DFT results

[PBEsol] Sr2Zn2O2SeTe (P3m1): conduction-band effective mass = 0.19 m_e
[PBEsol] TaNbN2 (Cmc21): formation energy per atom = -1.37 eV per atom
[B3PW91] Ga2AlPAs2 (I-4m2), pressurized to 2 GPa: calculated energy band gap = 2.50 eV
[HSE06] LuAlSn (P-6m2): lowest Γ-point phonon frequency excluding acoustic modes (imaginary reported as negative) = 84.74 cm⁻¹
[r2SCAN] CuGe2P3 (Imm2), on the lattice of CuGe2As3: avg. NN distance r_NN = 2.381 Å, average P-site bond length (4 nearest neighbors) = 2.428 Å
[r2SCAN] zircon-type lutetium orthophosphate (I41/amd): unit cell dimension a = 6.796 Å, length of lattice vector c = 5.955 Å, calculated density = 6.519 g/cm^3, avg. NN distance r_NN = 1.660 Å, shortest O nearest-neighbour distance = 1.540 Å, longest center-to-vertex distance in the O coordination polyhedron = 1.540 Å [lab value: a = 6.79, c = 5.956 Å (zircon, 298 K, powder XRD Rietveld), density 6.53 g/cm³]
[r2SCAN] KInCl3 (R3), +1% (0001) biaxial strain, out-of-plane dimension fixed: static dielectric constant ε_0 = 10.2
[r2SCAN] B3P2Sb (P3m1), -1% biaxial strain in the (0001) plane: out-of-plane strain ε_⊥ for the (0001) orientation = 0.219 %
[PBEsol] Ag2CdO4 (I41/a): formation energy per atom = -0.41 eV per atom
[PET-OMAD-S (machine-learned potential)] AgCdHgGaTe4 (I-4): modulus of rigidity (Hill average) = 15.33 GPa, modulus of elasticity (Hill average) = 41.19 GPa, maximum zone-centre vibrational frequency of the computational cell = 193.3 cm⁻¹, E_mix (ref. AgCd2GaTe4 and AgHg2GaTe4, both I-42m) = 0.805 meV per atom, ν_VRH = 0.343, polycrystalline P-wave velocity = 3.154 km s⁻¹
[rVV10] FeAs2O (Pmc21), uniaxial strain ε = -1.2% along [100]: volume = 19.4 Å³/atom
[r2SCAN] SrMgAg2Si2 (P-3m1): calculated density = 5.118 g/cm^3, avg. NN distance r_NN = 2.730 Å, unit cell dimension a = 4.397 Å, length of lattice vector c = 7.439 Å, average Ag-site bond length (7 nearest neighbors) = 2.736 Å
[PBEsol] K4BeAs2 (R-3m): lowest Γ-point phonon frequency excluding acoustic modes (imaginary reported as negative) = 39.91 cm⁻¹
[PBEsol] Cd2ZrO4 (Pbam), at the lattice parameters of Ca2ZrO4: static dielectric constant ε_0 = 27.8
[r²SCAN+D3(BJ)] CuC2N3 (Cmcm), +2% biaxial strain in the (010) plane (remark: without LO-TO splitting): highest phonon wavenumber at q = 0 (without LO–TO splitting) = 2405 cm⁻¹ [lab value: unstrained CuC2N3 (Cmcm): highest zone-centre phonon 2294 cm⁻¹ (powder, Raman and infrared spectroscopy)]
[PBEsol] GaAl3N4 (I-42m): unit cell dimension a = 4.407 Å, length of lattice vector c = 8.812 Å, calculated density = 4.011 g/cm^3, avg. NN distance r_NN = 1.900 Å